Simulation summary

tetragonal GdRu₂Si₂ (gadolinium ruthenium silicide) (I4/mmm) | DFT (r2SCAN) | magnetic moment on the gadolinium atom: 7.10 μB [experiment: ordered moment = 6.98 μB (for Gd, at 5 K, by neutron diffraction, on a powder)]
K2AgPa2Se6 (C2/c) | r²SCAN+rVV10 | net spin moment: 0.09 μB/atom
hexagonal FrPb(CO₃)F (P-6m2) | hybrid DFT (HSE06) | theoretical band-gap energy: 4.60 eV
rhombohedral Hf-V-Pt compound Hf₂V₃Pt (R-3m) | DFT (r2SCAN) | Hf 5d partial density of states at the Fermi level per eV per Hf atom: 0.39 | V 3d partial density of states at the Fermi level per eV per V atom: 1.13 | Pt 5d partial density of states at the Fermi level per eV per Pt atom: 0.29